compound  symmetry  system  functional  remark  result  observed
FeCo4Pt5  Pmmm  (110) surface plane, 8.6 Å thick  GGA-PBEsol  -  magnetization M 1.24 μB/atom  -
BiNbO4  P-1  -  HSE  -  calculated width of the largest electronic gap close to E_F 3.844 eV; calculated ε(lowest unoccupied) − ε(highest occupied) 3.844 eV  optical gap = 3.36 eV (at an unstated temperature, by diffuse reflectance, on a polycrystal)
MgZr2Al  I4/mmm  neutral hydrogen at an interstitial site (H_i), calculated in a cell of 32 atoms  GGA-PBEsol  -  mean density of states in a window of roughly ±0.4 eV centred on E_F 0.815 states/eV per atom  -
Mg3Y3Hg3TlIn2  Imm2  -  MVS  -  calculated electronic band gap 0.00 eV  -
La3Pd4Zn4  C2/m  lithium-for-palladium substitution (Li_Pd) (next to 3 La and 6 Zn), on 1 of 12 sublattice sites  r2SCAN+SOC  doubtful: it includes the strain energy of another functional's geometry  substitution energy E_sub 1.54 eV  -
ordered In0.625Ga0.375P0.375As0.625  Pmm2  neutral arsenic monovacancy (V_As) (site 4 of 4), calculated in a cell of 32 atoms  r2SCAN+rVV10  doubtful: the moment doesn't fit the electron count, so bands are partly filled on this k-mesh  total spin magnetic moment of the cell 0.852 μB; largest local spin magnetic moment μ_spin 0.091 μB  -
Ta5Se2  I4/mmm  2D form, layer number N = 1  r2SCAN+D3(BJ)  -  formation energy per atom -0.38 eV per atom  -
CaPdBi  -  (110) film, about 7 Å thick  HSE12  -  calculated electronic band gap 0.00 eV  -
La2CoCuC  P4/mmm  neutral antisite cobalt on the carbon sublattice (Co_C), 30 atoms per supercell, pure elements as reference  SOGGA11  doubtful: it includes the strain energy of another functional's geometry  E_f 1.86 eV  -
WRu2Si  P4/mmm  (110) surface plane, 4.0 Å thick  r2SCAN+SOC  -  calculated electronic band gap 0.00 eV  -
Ni5AlS2  I4/mmm  -  r2SCAN+rVV10  -  mean atomic volume 13.3 Å³/atom  -
Ga4Al11SiP4Sb12  Cm  -  HSE  -  calculated width of the largest electronic gap close to E_F 0.806 eV; calculated ε(lowest unoccupied) − ε(highest occupied) 0.000 eV  -
MgCd2Se3  C2/m  (110) surface, 11.2 Å film  GGA-PBEsol  -  E_vac − E_CBM 4.21 eV  -
YZrZn4  F-43m  neutral yttrium monovacancy (V_Y), 24 atoms per supercell, pure elements as reference  PET-OMat-S (machine-learned potential)  -  E_f 2.08 eV  -
ordered PbS0.75Te0.25  Pm  antimony-for-lead substitution (Sb_Pb) (site 1 of 4), on 1 of 16 sublattice sites  optB88-vdW  doubtful: it includes the strain energy of another functional's geometry  substitution energy E_sub 1.34 eV  -
Ti2MoNi  P4/mmm  (110) surface plane, 4.4 Å thick  r²SCAN  -  E_vac − E_F 4.28 eV  -